{"formula": "Te2As2S", "sg": "R-3m", "case": "at 1 GPa", "xc": "rev-vdW-DF2", "V/N [Å³ per atom]": 25}
{"formula": "Sc2TiPt3", "sg": "Immm", "xc": "r2SCAN", "V/N [Å³ per atom]": 18}
{"formula": "Cd2Ir3Zr2", "sg": "R-3m", "case": "uniaxial strain ε = -2.4% along [1-100]", "xc": "HSEsol", "V/N [Å³ per atom]": 18}
{"formula": "AlBiCdTe", "sg": "R3m", "xc": "PBEsol", "V/N [Å³ per atom]": 33}
{"formula": "GaInTiZr", "sg": "P4mm", "xc": "PBEsol", "V/N [Å³ per atom]": 18}
{"formula": "SrSe", "sg": "P63/mmc", "xc": "HSE06", "V/N [Å³ per atom]": 31, "experiment": "SrSe (Fm-3m): volume 30.23 Å³/atom (diffraction)"}
{"formula": "BeZnSnSiAs4", "sg": "I-4", "xc": "MACE-MPA-0 (machine-learned potential)", "V/N [Å³ per atom]": 23}
{"formula": "Cd2MgTe6Zn3", "sg": "P3m1", "xc": "mBEEF", "V/N [Å³ per atom]": 32}
{"formula": "InAl4P5", "sg": "Imm2", "xc": "r2SCAN", "V/N [Å³ per atom]": 21}
{"formula": "SnGe4", "sg": "R3m", "xc": "GFN1-xTB (tight binding)", "V/N [Å³ per atom]": 26}
{"formula": "HfZrIn", "sg": "P4/nmm", "xc": "PBEsol", "V/N [Å³ per atom]": 22}
{"formula": "HfTe3", "sg": "P2_1/m", "xc": "LDA", "V/N [Å³ per atom]": 27}
{"formula": "Mo2Ti3", "sg": "I4/mmm", "xc": "r2SCAN", "V/N [Å³ per atom]": 16}
{"formula": "MgZn5Te6", "sg": "Pmm2", "xc": "r2SCAN", "V/N [Å³ per atom]": 29}
{"formula": "Sc2AsTe", "sg": "R3m", "xc": "PBEsol", "V/N [Å³ per atom]": 22}
{"formula": "Al2NbPt", "sg": "P4/mmm", "xc": "WC", "V/N [Å³ per atom]": 15}
{"formula": "BSiTa2", "sg": "P6_3/mmc", "xc": "HSE06", "V/N [Å³ per atom]": 14}
{"formula": "CrRbS2", "sg": "R3m", "xc": "HISS", "V/N [Å³ per atom]": 21}
{"formula": "NiTa", "sg": "P4/nmm", "case": "(001) plane strained biaxially by -0.75%", "xc": "r2SCAN+SOC", "V/N [Å³ per atom]": 14}
{"formula": "B2 CoGa", "xc": "PBEsol", "V/N [Å³ per atom]": 11, "experiment": "volume 11.92 Å³/atom (diffraction)"}
{"formula": "GaGeSi2", "sg": "Cm", "xc": "HSE06", "V/N [Å³ per atom]": 19}
{"formula": "AlFeB2O6", "sg": "R-3", "xc": "r2SCAN", "remark": "not the ground state", "V/N [Å³ per atom]": 8}
{"formula": "Pt7Ag", "sg": "Fm-3m", "xc": "PET-OMat-S (machine-learned potential)", "V/N [Å³ per atom]": 16}
{"formula": "FeLa2NiO6", "sg": "R-3", "xc": "rVV10", "V/N [Å³ per atom]": 12}